Calculated properties

tetragonal RbNaCd2P2 in P4mm / r2SCAN / volume: 26 Å³/atom
rhombohedral CsTlO2 in R-3m, -0.75% isotropic strain within the (0001) plane / LDA (remark: without LO-TO splitting) / top optical phonon: 421 cm-1
orthorhombic Ti3Pt3GeSi2 in Imm2 / optB88-vdW / hole mass (harmonic mean over directions): 0.729 m_e
antifluorite Mg2Si, -1% isotropic strain within the (111) plane / SevenNet-0+D3(BJ) (machine-learned potential) / lowest optical phonon at the zone centre (negative if imaginary): 225.2 cm⁻¹
trigonal BaPtTeO6 in P312 / MS1 / energy of formation: -1.5 eV/atom
trigonal In2GaTe3 in P-3m1 / r2SCAN / phonon-limited resistivity at 300 K: 35 μΩ cm
LaNi2PC in Cmcm / PBEsol / lowest optical phonon at the zone centre (negative if imaginary): 113.1 cm⁻¹
tetragonal ZnZrRh in P4/nmm / HSEsol / volume: 16 Å³/atom
monoclinic La2Pb2S3OCl2 in Pm / MACE-MPA-0 (machine-learned potential) / volume: 32 Å³/atom
cubic NbWV4 in F-43m / LDA+SOC / density of states within about 0.2 eV of the Fermi level: 0.616 states/eV per atom
tetragonal Ti3In in I4/mmm, [001] axis strained uniaxially by -1% / HSE06 / volume: 18 Å³/atom
tetragonal CaNiPdSi2 in I-4m2 / PET-OMat-S (machine-learned potential) / energy of formation: -0.7 eV/atom
delafossite AgAlO2 in R-3m, +0.8% isotropic strain within the (10-10) plane / TM / volume: 11 Å³/atom; vs lab value: unstrained AgAlO2 (P63/mmc): volume 11.09 Å³/atom (diffraction)
trigonal AsSeCl in P3m1, +3% isotropic strain within the (0001) plane / vdW-DF-C09 / volume: 24 Å³/atom
hcp Co / WC / net moment: 1.6 μB/atom; vs lab value: saturation moment per atom 1.715 μB (extrapolated to 0 K)
rhombohedral CdSe in R3m, [1-100] axis strained uniaxially by -2% / optB88-vdW / calculated smallest direct gap: 0.437 eV; vs lab value: unstrained CdSe (P63mc): band gap 1.74 eV (300 K)
hexagonal SrMgAl4 in P6/mmm, [11-20] axis strained uniaxially by -2% / rVV10 (remark: doubtful: the k-mesh, or the interpolation on it, may be too coarse) / energy relative to the unstrained cell: -0.488 meV/atom / uniaxial stress, positive in tension: 0.115 GPa
orthorhombic CaO3 in Aea2 / BLYP / mean electronic relative permittivity: 3.167 / long-wavelength refractive index (mean over directions): 1.780
orthorhombic K2NaLiZn2Se4 in C222, keeping the K2NaLiZn2Te4 lattice / PBEsol (remark: doubtful) / mean electronic relative permittivity: 5.189 / long-wavelength refractive index (mean over directions): 2.278
monoclinic TaNbPt2Au8 in C2/m / PBEsol (remark: without LO-TO splitting) / top optical phonon: 196 cm-1
rhombohedral Pd3Se2 in R32, pressure: 10 GPa / r2SCAN / lowest optical phonon at the zone centre (negative if imaginary): 130.2 cm⁻¹
orthorhombic Mo2CSi in Pmm2 / HSE12+SOC / volume: 13 Å³/atom
zinc-blende GaAs in F-43m, +4.5% uniaxial strain along [001], other dimensions held / r2SCAN / calculated band gap: 0.5 eV; vs lab value: unstrained GaAs (sphalerite, F-43m): band gap 1.43 eV (at Γ)
trigonal SrScPt2Ga2 in P-3m1 / HSE06 / density of states within about 0.2 eV of the Fermi level: 0.518 states/eV per atom